Simulation summary

At the PET-OMat-S (machine-learned potential) level, tetragonal ordered Sc0.75In0.25N in I4/mmm shows a volume per atom of 11.9 Å3/atom.
At the PBEsol level, monoclinic AgHg2GaSe3S in Cm shows a volume per atom of 25.6 Å3/atom.
According to PET-OMat-S (machine-learned potential), monoclinic intermetallic La2NiPtZn in Cm has a volume per atom of 21.9 Å3/atom.
At the rigid-ion Morse (force field) level, two-layer pseudowollastonite (CaSiO3) (uniaxially strained by +1.2% along [001]) shows a volume per atom of 13.5 Å3/atom. As measured, unstrained CaSiO3 (C2/c) has a volume of 13.27 Å³/atom (diffraction).
At the LDA level, Sr4SeSBr4 in C2/m shows a volume per atom of 31.1 Å3/atom.
According to HSE06, monoclinic barium cobalt copper oxide Ba4CoCuO6 in C2/m has a volume per atom of 17.5 Å3/atom.
At the AM05 level, V4Ir6AlIn in I4/mmm shows a volume per atom of 13.9 Å3/atom.
At the PBEsol level, tetragonal Cs2Sr2PBi in P4mm ((100)-plane biaxial strain: +1.5%) shows a volume per atom of 43.6 Å3/atom.
According to r2SCAN, trigonal Cd2Hg2Se3Te in P3m1 has a volume per atom of 30.7 Å3/atom.
At the PET-OMAD-S (machine-learned potential) level, hexagonal close-packed Pt shows a volume per atom of 15.1 Å3/atom. As measured, Pt (Fm-3m) has a volume of 15.08 Å³/atom (diffraction).
According to r2SCAN, FeSi-type RuSi in P213 ((001)-plane biaxial strain: +2.25%) has a volume per atom of 13.3 Å3/atom.
According to r2SCAN, Hf2ZrVN4 in P-6m2 has a volume per atom of 11.0 Å3/atom.
At the r2SCAN+D3(BJ) level, monoclinic W3MoS4O4 in Pm (uniaxially strained by -3% along [100]) shows a volume per atom of 14.4 Å3/atom.
According to PET-OMat-S (machine-learned potential), orthorhombic intermetallic MoFe4 in Fmmm has a volume per atom of 12.3 Å3/atom.
At the r2SCAN+rVV10 level, monoclinic InGa2Te2Se in Cm ((001)-plane biaxial strain: -3%) shows a volume per atom of 30.2 Å3/atom.
According to PBEsol, InAl3P4 in Cm has a volume per atom of 21.6 Å3/atom.